| Formula | Symmetry | Case | Method | Remark | Result | experimental value |
|---|---|---|---|---|---|---|
| Sr2AlNbO6 | Fm-3m | - | r2SCAN | - | cohesive energy 6.36 eV per atom | - |
| BaSnS2 | P21/c | - | vdW-DF3-opt2 | - | volume 28.6 Å³ per atom | volume 28.57 Å³/atom (diffraction) |
| bytízite (Cu3SbSe3) | - | - | vdW-DF3-opt2 | - | formation energy -0.12 eV per atom | formation enthalpy -164 kJ/mol (powder, 298 K, EMF) |
| monoclinic ZnB12O24H10 | No. 14 | - | PBEsol | - | calculated band gap 5.79 eV | - |
| orthorhombic strontium hydroxide | No. 62 | - | HSEsol | - | calculated band gap 5.90 eV | - |
| rock-salt NbC | Fm-3m | - | r2SCAN | the same as without the splitting, since it is a metal in r²SCAN | highest phonon at Γ with LO-TO splitting 511 cm⁻¹ | - |
| chalcopyrite copper gallium selenide | No. 122 | - | PBE0 | - | calculated least direct gap 1.98 eV | band gap 1.7 eV (chalcopyrite, 298 K) |
| Hg2SO4 | P2/c | - | r2SCAN | - | calculated least direct gap 3.21 eV | - |
| monoclinic GdNO5H2 | No. 4 | - | PBE0 | - | lattice constant a 6.406 Å; lattice constant b 3.736 Å; lattice constant c 7.809 Å; cell angle β 95.94 degrees | - |
| AlTa4C3 MAX phase | - | - | LAK | - | volume 13.0 Å³ per atom | volume 12.64 Å³/atom (293 K, diffraction) |
| hexagonal beryllium | No. 194 | - | optB88-vdW | without LO-TO splitting | highest zone-center phonon frequency 680 cm⁻¹ | - |
| B6P | R-3m | - | PBE | - | volume 8.8 Å³ per atom | - |
| Re3B | Cmcm | - | r2SCAN | - | formation energy -0.22 eV per atom | - |
| AlV4S8 | F-43m | - | vdW-DF-cx | - | spin moment of V 0.15 μB | - |
| monoclinic InCdCsTe3 | No. 15 | - | RPBE | - | volume 45.5 Å³ per atom | volume 39.58 Å³/atom (293 K, diffraction) |
| magnesium aluminum oxide spinel | No. 227 | - | optB88-vdW | - | longitudinal speed of sound 9.58 km/s; transverse speed of sound 5.36 km/s; Debye temperature 822 K | longitudinal speed of sound 9730 m/s (spinel, polycrystal), transverse speed of sound 5.68 km/s (spinel, mean value for mineral), Debye temperature 863 K (298 K, from elastic constants) |
| chalcopyrite lithium gallium telluride | - | - | rVV10 | - | calculated least direct gap 1.39 eV | band gap 2.31 eV (chalcopyrite) |
| L12 CrPt3 | Pm-3m | - | vdW-DF2 | - | formation energy -0.23 eV per atom | - |
| L12 scandium trialuminide | - | - | LAK | - | elastic constant C33 204 GPa; elastic constant C44 83.1 GPa; elastic constant C66 83.1 GPa | - |
| Ni4B3 | Pnma | - | optB88-vdW | - | formation energy -0.23 eV per atom | formation enthalpy -179.1 kJ/mol, or -0.2652 eV/atom (orthorhombic, 298 K) |
| scheelite-type calcium tungsten oxide | - | - | RPBE | - | calculated band gap 4.18 eV | - |
| xenotime thulium orthophosphate | - | - | vdW-DF3-opt2 | - | formation energy -3.23 eV per atom | formation enthalpy -1965 kJ/mol, or -3.394 eV/atom (powder, 298.15 K, oxide-melt solution calorimetry) |
| chalcopyrite lithium indium telluride | No. 122 | at the r2SCAN+rVV10 geometry | DD-r²SCANH with spin-orbit coupling | - | calculated least direct gap 2.45 eV | band gap 1.46 eV (chalcopyrite) |
| Pd | Fm-3m | - | B3LYP | - | net magnetic moment 0.45 μB per atom | - |
| Fe2P-type Pd2Ge | - | - | vdW-DF3-opt2 | - | lattice constant a 6.754 Å; lattice constant c 3.430 Å | a = 6.712, c = 3.408 Å (Fe2P type) |
| inverse Heusler GaCoFe2 | - | - | r²SCAN+rVV10 | - | volume 11.6 Å³ per atom | GaCoFe2 (Fm-3m): volume 11.99 Å³/atom (diffraction) |
| monoclinic cadmium tetraphosphide | No. 14 | - | vdW-DF-cx | - | formation energy -0.07 eV per atom | - |
| gamma-copper iodide | - | - | HSE06+D3 | - | electronic permittivity 5.14 | electronic permittivity 5.5 (zincblende) |
| ilmenite-type cobalt(II) titanate | - | - | r2SCAN | - | volume 10.2 Å³ per atom | volume 10.31 Å³/atom (diffraction) |
| Sn4As3 | R-3m | - | SCAN | - | volume 25.1 Å³ per atom | volume 24.76 Å³/atom (diffraction) |
| rhombohedral antimony triiodide | No. 148 | - | vdW-DF-cx | - | calculated band gap 1.98 eV | band gap 2.3 eV |
| tetragonal Mn2BaP2 | No. 139 | - | revPBE+D3 | - | bulk modulus 94 GPa | - |